Simulation summary

Within DFT-PBE, neutral Al_Ca in C15 CaAl2 (24-atom cell, Al-rich) is found to have a formation enthalpy of 0.6 eV. a SiGe(001) slab (C2/c) (7.2 Å film, hydrogen-capped) was studied in DFT-PBEsol, where its surface formation energy with respect to the bulk and H2 molecules equals 0.262 J m-2. Within MACE-MPA-0 (machine-learned potential), the (110) surface of InSn (P4/mmm) (4.7 Å film) is found to have a γ_surf of 0.3 J m-2. FeSi-type RuSi (P213) was studied in r²SCAN0 (remark: doubtful: the step to a band edge, which was taken from another method's bands, may not hold here), where its calculated minimum direct energy gap equals 1.468 eV. In the lab, RuSi (P213) shows a band gap of 0.26 eV (electrical transport). The (10-10) surface of wurtzite AlN (P63mc) (16.2 Å film) was studied in revPBE+D3(BJ) (remark: doubtful: it includes the strain energy of another functional's geometry), where its γ_surf equals 2.9 J m-2. Neutral V_O (4-fold site) in Al3InO6 (R3) (40-atom cell) was studied in DFT-PBE, where its calculated largest energy gap near the Fermi level equals 2.553 eV and its calculated E_gap (HOMO-LUMO) equals 2.553 eV. a WMoSi4(100) slab (Cmmm) (11.4 Å film) was studied in optB88-vdW, where its electronic DOS in a window of about ±0.2 eV centered on the Fermi energy equals 0.474 states/eV per atom. Within PET-OMat-S (machine-learned potential), PdNiGeSi (Pmn21) is found to have a softest optical mode frequency at q = 0 (negative if unstable) of 94.71 1/cm.